Crystal  Space group  Theory  Atomic volume [A^3/atom]  measured
NbHfCN  P4/mmm  DFT (r2SCAN)  11.5  -
cubic antiperovskite PbSr<sub>3</sub>O  -  MACE-MPA-0 (machine-learned potential)  28.0  volume 27.32 Å³/atom (diffraction)
C49 HfSi<sub>2</sub>  Cmcm  PET-OMAD-S (machine-learned potential)  15.9  volume 16.23 Å³/atom (diffraction)
PtZnAs<sub>2</sub>  R3m  DFT (PBEsol)  21.6  -
SnGe3AsS2Cl  Pm  DFT (LDA)  21.7  -
ZnCdAsPS<sub>6</sub>  P1  PET-OMat-S+D3(BJ) (machine-learned potential)  21.2  -
chalcopyrite MgSiP<sub>2</sub>  -  DFT (LDA)  20.4  volume 20.65 Å³/atom (diffraction)
In4Te2SeS  Pm  MACE-MPA-0+D3(BJ) (machine-learned potential)  31.9  -
Ga<sub>2</sub>InSbAs<sub>2</sub>  P3m1  DFT (LDA)  25.8  -
GaIn<sub>5</sub>SbAs<sub>5</sub>  Cm  AM05  28.9  -
Al3GaC2O2  Pm  PBE+D3(BJ)  11.7  -
Sn<sub>3</sub>SiSSe<sub>7</sub>  P1  DFT (PBE)  32.4  -